Computed values

| Crystal | Symmetry | Case | Functional | Remark | Result | observed |
|---|---|---|---|---|---|---|
| CoNiSi2 | No. 25 | (110) facet, 8.7 Å slab | PET-OMat-S (machine-learned potential) | - | surface energy per unit area 1.16 J m⁻² | - |
| AsGaInSb | No. 156 | Vac_{As}^× (next to 1 Ga and 3 In), 32-atom host supercell, chemical potentials taken from the elemental phases | SCAN | doubtful: it includes the strain energy of another functional's geometry | formation enthalpy 2.70 eV | - |
| Hf3NbO8 | No. 25 | Hf_{i}^×, supercell of 24 atoms | DFT-PBE | doubtful: the average over energy may be far from the value at the Fermi level itself, and can even change the other way | near-Fermi-level density of states (DOS, window half-width ≈ 0.4 eV) 0.265 states/eV per atom | - |
| GaTh2 | No. 140 | (101) facet, 9.1 Å slab | PET-MAD-S 1.6 (machine-learned potential) | - | surface energy per unit area 1.27 J m⁻² | - |
| Bi2BrCl5 | - | nanosheet | DFT-PBEsol | doubtful | ionisation energy 7.60 eV | - |
| MoS3SeW | No. 8 | nanosheet, 1 layer thick | PBE0@PBE | - | calculated band gap 3.04 eV | - |
| In4SeS3 | Pm | - | HSE06@PBE | - | calculated band gap 1.94 eV | - |
| As4Fe2KMn2Na | No. 35 | - | SevenNet-0 (machine-learned potential) | - | Voigt–Reuss–Hill shear modulus 16.86 GPa; Young's modulus E in the Hill approximation 44.75 GPa; highest Γ-point phonon frequency of the simulation cell 301.0 1/cm; E_mix (ref. KMnFeAs2 and NaMnFeAs2, both Cmme) 11.33 meV per atom | - |
| Al2As4GaIn3P2 | No. 5 | - | WC | doubtful: it includes the strain energy of another functional's geometry | ΔEf -0.30 eV/atom | - |
| Pt2Mo-type Ni2V | No. 71 | (010) facet, 8.8 Å slab | DFT-PBEsol | - | mean nearest-neighbour distance 2.458 Å; slab thickness d between the centres of the outermost atoms 7.024 Å; minimum interatomic distance 2.426 Å | - |
| trigonal tellurium | No. 154 | Bi_{Te}, site fraction 1/27 | r2SCAN+D3(BJ) | doubtful: it includes the strain energy of another functional's geometry | substitution energy -0.12 eV | - |
| Co4MoNb | No. 216 | Fe_{Co}, 25% Fe-doped | DFT-PBE | - | near-Fermi-level density of states (DOS, window half-width ≈ 0.4 eV) 1.392 states/eV per atom; spin polarization ratio near the Fermi energy -0.11 %; M_tot per cell 3.559 μ_B; largest on-site spin moment 1.891 μ_B | - |
| diamond-cubic germanium | No. 227 | (111) facet, H-passivated thin film, t = 16.4 Å | PBE+D3(BJ) | doubtful: it includes the strain energy of another functional's geometry | excess energy per unit surface area vs. the bulk and free H2 molecules 0.438 J m⁻² | - |
| HfS3SeZr | No. 8 | nanosheet, 2L | LAK | - | electron affinity 5.17 eV | - |
| AlAs3Ga2 | No. 44 | (010) facet, 12.2 Å slab | BLYP+D3(BJ) | - | ionisation energy 4.80 eV | - |
| Al3Ga2InN6 | No. 156 | In_{Al}^× (site 1 of 3), supercell of 36 atoms | DFT-PBE | - | calculated maximum bandgap in the neighbourhood of the Fermi energy 1.062 eV; calculated highest occupied to lowest unoccupied eigenvalue gap 1.062 eV | - |
| 4H-stannic sulfide | No. 186 | nanosheet, 2L | PET-OMat-S+D3(BJ) (machine-learned potential) | - | cleavage energy 0.33 J m⁻² | - |
| BiCuOTe | No. 129 | (100) facet, 6.1 Å slab | DFT-PBE | - | mean nearest-neighbour distance 2.389 Å; slab thickness d between the centres of the outermost atoms 4.540 Å; minimum interatomic distance 2.177 Å | - |
| AlGaO6Sc2 | No. 146 | Sn_{Ga}, site fraction 1/4 | r2SCAN+D3(BJ)-ATM | - | M_tot per cell 1 μ_B; largest on-site spin moment 0.156 μ_B | - |
| 3R-calcium disilicide | No. 166 | - | PET-OMat-S (machine-learned potential) | - | cell volume per atom 22.6 Å³/atom | CaSi2 (P-3m1): volume = 22.25 Å³/atom (diffraction) |
| Sn2Pb3Ge3Te2Se6 | Cm | - | PET-MAD-S 1.6 (machine-learned potential) | doubtful: it includes the strain energy of another functional's geometry | ΔEf -0.34 eV/atom | - |
| Cd5HgS3TeSe2 | Pm | - | DFT-PBE | - | cell volume per atom 29.0 Å³/atom | - |
| C3HfNbTi | No. 156 | - | DFT-r2SCAN | - | near-Fermi-level density of states (DOS, window half-width ≈ 0.4 eV) 0.242 states/eV per atom | - |
| PbSnTe2 | No. 123 | (110) facet, 6.4 Å slab | DFT-PBEsol | - | surface energy per unit area 0.19 J m⁻² | - |
| N2TiZr3 | No. 38 | (010) facet, 15.4 Å slab | DFT-PBE | - | mean nearest-neighbour distance 2.182 Å; slab thickness d between the centres of the outermost atoms 14.33 Å; minimum interatomic distance 2.093 Å | - |
| GeRu | No. 221 | - | PET-OMAD-S (machine-learned potential) | - | cell volume per atom 13.5 Å³/atom | - |
| Co2Ge3Ni2SiV4 | No. 42 | - | DFT-r2SCAN | doubtful: it includes the strain energy of another functional's geometry | E_mix (ref. V2CoNiSi2 and V2CoNiGe2, both P-4m2) -1.366 meV per atom | - |
| Hg2AsI | R3m | - | DFT (LDA) | - | near-Fermi-level density of states (DOS, window half-width ≈ 0.2 eV) 0.097 states/eV per atom | - |
| LuF3 | P-3c1 | - | PET-MAD-S 1.6+D3(BJ) (machine-learned potential) | - | cell volume per atom 10.8 Å³/atom | - |
| CdS2Te2Zn3 | No. 35 | - | DFT-PBE | - | calculated maximum bandgap in the neighbourhood of the Fermi energy 0.719 eV; calculated highest occupied to lowest unoccupied eigenvalue gap 0.719 eV | - |
| NaLiNb2O6 | R3 | - | MS2 | doubtful: it includes the strain energy of another functional's geometry | E_mix (ref. LiNbO3 and NaNbO3, both R3c) 16.36 meV per atom | - |
| stishovite (silicon(IV) oxide) | - | O_{i}^×, silicon-rich, 24 atoms/cell | DFT-PBE | doubtful: it includes the strain energy of another functional's geometry | formation enthalpy 9.81 eV | - |